Computed values

monoclinic LuScN2 [C2/m, monoclinic] was studied in SevenNet-0 (machine-learned potential), where its lowest zone-center optical phonon frequency (negative if imaginary) equals 96.16 cm^-1.
orthorhombic Cd3HgS3Se [Amm2, orthorhombic] was studied in r2SCAN0, where its atomic volume equals 26 Å³/atom.
Within DFT-PBEsol, tetragonal MgCdPb2P4 [I-4, tetragonal] is found to have a formation energy from the elements of 0.0 eV atom⁻¹.
Cu2GeO3 [Cc] was studied in MACE-MPA-0+D3(BJ) (machine-learned potential), where its G_H equals 20.07 GPa, its isotropic Young's modulus in the Voigt–Reuss–Hill (VRH) scheme equals 54.97 GPa, its polycrystalline Poisson's ratio ν (Hill average) equals 0.369, its longitudinal sound speed in the polycrystalline material equals 4.179 km s⁻¹, its speed of sound (shear waves, polycrystal) equals 1.904 km s⁻¹ and its Θ_D (elastic) equals 276.2 K.
PdPt3S8 [P-3m1] was studied in r2SCAN+D3(BJ), where its atomic volume equals 18 Å³/atom.
Zr2N [P42/mnm] was studied in DFT-PBEsol, where its density of states N(E) averaged over approximately E_F ± 0.4 eV equals 0.525 states/eV per atom.
tetragonal YScSbAsO8 [I-4m2, tetragonal] was studied in DFT (r2SCAN), where its ε_s equals 19.
Within DFT (r2SCAN), ZrTiAg [I4mm] (+1% uniaxial strain along [100]) is found to have an atomic volume of 19 Å³/atom.
Within DFT (r2SCAN), tetragonal NaMgBN2 [I-4m2, tetragonal] is found to have an atomic volume of 15 Å³/atom.
Mo [Im-3m] (+1% uniaxial strain along [110]) was studied in DFT-PBEsol, where its density of states N(E) averaged over approximately E_F ± 0.2 eV equals 0.620 states/eV per atom, its average electron speed at the Fermi level equals 8.019 10⁵ m/s, its unscreened plasma energy averaged over polarisation directions equals 8.767 eV, its direction-averaged ρλ equals 5.954 10⁻¹⁶ Ω m², its energy relative to the unstrained structure equals 1.665 meV atom⁻¹ and its longitudinal stress in uniaxial tension (+) or compression (−) equals 3.265 GPa. When Mo (Im-3m) is measured, the product of resistivity and mean free path is 7.7 10⁻¹⁶ Ω m² (film, 295 K, by Fuchs' model, Fuchs-Sondheimer fit of resistivity against thickness). When unstrained Mo (Im-3m) is measured, the plasma energy is 7.5 eV.
CaAu2 [Imma] was studied in DFT (r2SCAN), where its atomic volume equals 22 Å³/atom. In the lab, CaAu2 (Imma) shows a volume of 21.88 Å³/atom (diffraction).
monoclinic Sc3AsS2Se4 [Cm, monoclinic] was studied in r2SCAN+SOC, where its directional harmonic mean hole mass ⟨1/m_h*⟩⁻¹ equals 0.763 m_0.
orthorhombic NbReMo2Se8 [Pmm2, orthorhombic] (+1.5% (010) biaxial strain) was studied in rVV10, where its density of states N(E) averaged over approximately E_F ± 0.4 eV equals 0.466 states/eV per atom, its energy relative to the unstrained structure equals 4.933 meV atom⁻¹ and its direction-averaged in-plane stress σ_ip (positive for tension) equals 2.486 GPa.
tetragonal CaNiAlSi2 [I-4m2, tetragonal] (in the CaPdAlSi2 lattice) was studied in LAK, where its density of states N(E) averaged over approximately E_F ± 0.2 eV equals 0.254 states/eV per atom.
Fr2AgBiBr3Cl3 [Fmm2] was studied in DFT (r2SCAN), where its atomic volume equals 34 Å³/atom.
Within DFT (r2SCAN), triclinic Cd2Hg4Te3SSe2 [P1, triclinic] is found to have an atomic volume of 32 Å³/atom.
Within PET-OMat-S (machine-learned potential), monoclinic La2Y2GePTe2 [P2/m, monoclinic] is found to have a K_0 of 60 GPa.
rhombohedral YPdZn4 [R3m, rhombohedral] was studied in LAK, where its density of states N(E) averaged over approximately E_F ± 0.2 eV equals 0.474 states/eV per atom.
Within DFT (r2SCAN), orthorhombic V2CuS4 [Imm2, orthorhombic] (under 20 GPa pressure) is found to have an atomic volume of 14 Å³/atom.
Within optB88-vdW, tetragonal CdSnS2 [P4/mmm, tetragonal] is found to have a lowest zone-center optical phonon frequency (negative if imaginary) of 49.07 cm^-1.
Within r2SCAN+D3(BJ), trigonal CaZnO2 [P3_121, trigonal] is found to have an atomic volume of 14 Å³/atom.
cubic Rh3Ir [Pm-3m, cubic] (-3% uniaxial deformation along [001]) was studied in hybrid DFT (HSE06), where its lowest zone-center optical phonon frequency (negative if imaginary) equals 154.6 cm^-1.
SrCO3 [Imm2] was studied in WC (remark: doubtful), where its directional harmonic mean hole mass ⟨1/m_h*⟩⁻¹ equals 3.609 m_0.
Within WC, hexagonal CdMoN2 [P6_3/mmc, hexagonal] is found to have a calculated energy gap of 0.0 eV.
monoclinic Cd3In2GaSb3S3 [Cm, monoclinic] was studied in DFT (r2SCAN), where its atomic volume equals 29 Å³/atom.
orthorhombic HfTi2C [Cmmm, orthorhombic] was studied in DFT (LDA), where its density of states N(E) averaged over approximately E_F ± 0.2 eV equals 0.799 states/eV per atom and its average electron speed at the Fermi level equals 2.889 10⁵ m/s.
Within r2SCAN+rVV10, monoclinic CdIn2SiAsP3 [Cm, monoclinic] is found to have a directional harmonic mean hole mass ⟨1/m_h*⟩⁻¹ of 0.271 m_0 and an E_mix (ref. CdIn2SiAs4 and CdIn2SiP4, both I-42m) of 2.812 meV atom⁻¹.
Within EAM (force field), rhombohedral Pt2Ag3 [R-3m, rhombohedral] (remark: without LO-TO splitting) is found to have a highest-frequency Γ mode without LO–TO splitting of 179 cm^-1.
Within DFT-PBEsol, trigonal NbMoSi2C4 [P3m1, trigonal] (under 4 GPa pressure) (remark: without LO-TO splitting) is found to have a highest-frequency Γ mode without LO–TO splitting of 777 cm^-1.
Within r2SCAN+rVV10, rhombohedral CaNiCu2 [R3m, rhombohedral] is found to have a formation energy from the elements of 0.0 eV atom⁻¹.
Within PET-OMat-S (machine-learned potential), Tl3In2P3S3 [Pmm2] is found to have a formation energy from the elements of -0.1 eV atom⁻¹.
Within hybrid DFT (HSE06), tetragonal HfV2Al4 [I4/mmm, tetragonal] is found to have a density of states N(E) averaged over approximately E_F ± 0.2 eV of 0.331 states/eV per atom, a G_H of 97.01 GPa, an isotropic Young's modulus in the Voigt–Reuss–Hill (VRH) scheme of 237.3 GPa, an elastic stiffness coefficient c11 of 245.8 GPa, an elastic stiffness coefficient c12 of 129.7 GPa and an elastic stiffness coefficient c13 of 57.83 GPa.